InB3Sb2As2 in Amm2 | DFT (r2SCAN) | lattice constant a 3.653 Å | lattice constant b 7.759 Å | lattice constant c 11.00 Å | density 5.757 g/cm³ | mean distance to the nearest neighbour 2.243 Å | shortest distance from In to its first shell of neighbours 2.503 Å
CrB in Cmcm | DFT-PBEsol | bulk modulus 321 GPa; vs experiment: bulk modulus 269 GPa (powder, X-ray diffraction under hydrostatic compression)
PdNiFe2 in C2/m | PBEsol+SOC | magnetic moment 1.59 μB per atom
FeV3 in Pm-3n, (001)-plane biaxial strain: -2.25% | PET-OMat-S (machine-learned potential) (remark: without LO-TO splitting) | highest zone-center phonon 383 cm⁻¹
VMn3Ga2C2 in P3m1 | optPBE-vdW | volume 11.4 Å³ per atom
MgAg2GeSe2Te2 in C2 | DFT (LDA) | formation energy -0.29 eV per atom
NbTi2Si2 in P4/mbm, uniaxial strain ∥ [110]: +1.5% | r2SCAN+SOC | volume 15.4 Å³ per atom
Zn2MgS2Te in Imm2, uniaxial strain ∥ [100]: -2.4% | hybrid DFT (HSE06) | theoretical band gap 1.87 eV